In experiments on Fe3O4 (Fd-3m) at ambient pressure, the volume is 10.57 Å³/atom (293 K, diffraction). At the PET-OMat-S (machine-learned potential) level, inverse spinel ferrosoferric oxide (at 6 gigapascals) shows an average volume per atom of 10.9 Å³ per atom.
At the LAK level, Pt4GeV (P-6m2, hexagonal) (biaxial ε_∥ = -2.4%, (0001) plane) shows a magnetization M of 0.29 μB/atom.
According to PBE+U, Ba2La2Mn4O11 (Cmmm, orthorhombic) has a maximum spin magnetic moment on a single atom of 3.880 μ_B.
At the PBE level, AgCuNiAl (F-43m, cubic) shows a density of states within about 0.2 eV of the Fermi energy of 0.428 states/eV per atom and a mean Fermi speed of 8.019 10⁵ m/s.
According to PET-MAD-S 1.6 (machine-learned potential), a 2D sheet of WSSe (biaxial strain ε_∥ = +1.6%) (remark: without LO-TO splitting) has a maximum zone-center phonon frequency (no LO-TO splitting) of 402 cm^-1.
At the PBE+D3(BJ) level, LiGaSSe (P3m1, trigonal) shows a cell length a of 3.862 Å, a lattice parameter c of 12.94 Å, a density ρ of 3.729 g/cc, a mean distance to the closest neighbouring atom of 2.404 Å, a minimum first-shell coordination distance d_min of Ga of 2.442 Å and a longest Ga–X distance (X = first-shell neighbor) of 2.501 Å.
At the PBE level, Sn2Ge2SeTe3 (Cm, monoclinic) (+0.8% strain applied along the [001] axis) shows a longest Te–X distance (X = first-shell neighbor) of 3.396 Å and an avg. transverse strain ε_T of -0.319 %.
According to PBEsol, HfTiB2 (Pmc2_1, orthorhombic) (+1% strain applied along the [100] axis) has an average volume per atom of 11.7 Å³ per atom.